compound	symmetry	system	functional	remark	result	measured
AgLa2Zn3Al4	P-4m2	-	DFT-r2SCAN	-	density 5.653 g/cm³; mean distance to the nearest neighbour 2.711 Å; lattice constant a 4.335 Å; lattice constant c 10.78 Å; mean distance from the Ag site to its 4 nearest neighbours 2.586 Å	-
WC-type ZrS	-	-	rMS-RPBEl	-	computed band gap 0.00 eV	ZrS (NaCl type, Fm-3m): band gap = 0 eV (a metal, no gap)
InS	Pnnm	-3.6% (100) biaxial strain, out-of-plane dimension fixed	DFT-r2SCAN	-	mean distance to the nearest neighbour 2.490 Å; shortest distance from S to its first shell of neighbours 2.490 Å; longest distance from S to its first shell of neighbours 2.532 Å	-
LiNO2	Amm2	-	LAK	-	volume 11.8 Å³/atom	-
Y3Ru2In	P4/mmm	-	PET-OMat-S (machine-learned potential)	without LO-TO splitting	highest zone-center phonon 203 cm-1	-
Zr4AlN3	Pm-3m	-	DFT-PBEsol	-	Poisson's ratio (Hill average) 0.262; longitudinal speed of sound in a polycrystal 7.074 km/s; transverse speed of sound in a polycrystal 4.016 km/s; elastic Debye temperature 554.5 K	-
TaMoSe2Te2	P3m1	under biaxial strain of -0.8% in the (0001) plane	r²SCAN+rVV10	-	density of states within about 0.2 eV of the Fermi level 0.467 states/eV per atom; energy relative to the unstrained cell 1.851 meV/atom; mean in-plane stress, positive in tension -1.503 GPa	-
ScPS2Se2	C2	-	r²SCAN+D3(BJ)	-	lowest optical phonon at the zone centre (negative if imaginary) 67.34 cm⁻¹	-
α-As2Te3	C2/m	-1% biaxial strain in the (001) plane	r²SCAN+D3(BJ)	-	volume 28.7 Å³/atom	unstrained As2Te3 (C2/m): volume = 28.45 Å³/atom (diffraction)
SiC	P3m1	-	DFT-PBEsol	without LO-TO splitting	highest zone-center phonon 922 cm-1	SiC (3C (zinc blende), F-43m): highest zone-centre phonon = 797.5 cm⁻¹ (292 K, FTIR reflectance)
BeZnGe2N4	I-4	-	PET-MAD-S 1.6+D3(BJ) (machine-learned potential)	-	elastic constant C44 182.5 GPa; Poisson's ratio (Hill average) 0.228; longitudinal speed of sound in a polycrystal 8.043 km/s; transverse speed of sound in a polycrystal 4.772 km/s; elastic Debye temperature 727.4 K	-
Bi2S3	R-3c	-	DFT-r2SCAN	-	lowest optical phonon at the zone centre (negative if imaginary) 38.76 cm⁻¹; mean electronic relative permittivity 11.71; long-wavelength refractive index (mean over directions) 3.423	Bi2S3 (orthorhombic, Pnma): electronic permittivity = 10.9
rhombohedral In2O3	-	under biaxial strain of +1.5% in the (11-20) plane	DFT-PBEsol	-	volume 13.0 Å³/atom	unstrained In2O3 (R-3c): volume = 12.61 Å³/atom (diffraction)
TiMoSe3Te	P3m1	-	revTPSS	-	computed band gap 0.00 eV	-
InGa5As6	R3	-	DFT-r2SCAN	-	formation energy -0.43 eV/atom	-
HfRuRhGa	F-43m	under biaxial strain of +1.5% in the (001) plane	DFT-HSE06	without LO-TO splitting	highest zone-center phonon 224 cm-1	-
Ni3AuIn8	Pm-3m	-	rSCAN	doubtful: it includes the strain energy of another functional's geometry	energy of mixing from AuIn2 and NiIn2 in the Fm-3m structure 6.682 meV/atom	-
Sr3Al2SnGe	Imm2	-	DFT-PBEsol	-	volume 29.2 Å³/atom	-
Li3Tl	Fm-3m	external pressure of 4.5 GPa	DFT-r2SCAN	-	density of states within about 0.2 eV of the Fermi level 0.332 states/eV per atom; mean Fermi velocity 9.645 10⁵ m/s	-
WZrS2Se2	P3m1	-	optB88-vdW	-	volume 22.0 Å³/atom	-
AlB2-type HfB2	P6/mmm	-	DFT-PBEsol	-	density of states within about 0.4 eV of the Fermi level 0.095 states/eV per atom; Drude plasma energy (mean over directions) 4.722 eV; Drude plasma energy (in the basal plane) 4.789 eV; Drude plasma energy (along c) 4.585 eV; resistivity times mean free path, ρλ (mean over directions) 21.67 10⁻¹⁶ Ω m²; resistivity times mean free path, ρλ (in the basal plane) 21.06 10⁻¹⁶ Ω m²	-
VFe2Si	Fm-3m	at 7.5 GPa	DFT-PBEsol	-	density of states within about 0.2 eV of the Fermi level 0.963 states/eV per atom; mean Fermi velocity 1.670 10⁵ m/s; spin polarisation near the Fermi level 76.34 %; largest spin moment on one atom 0.430 μB	-
MgCd3TeS2Se	Pm	-	DFT-PBEsol	-	volume 27.3 Å³/atom	-
CdO	Fm-3m	-	optB88-vdW	-	density of states within about 0.4 eV of the Fermi level 0.341 states/eV per atom	-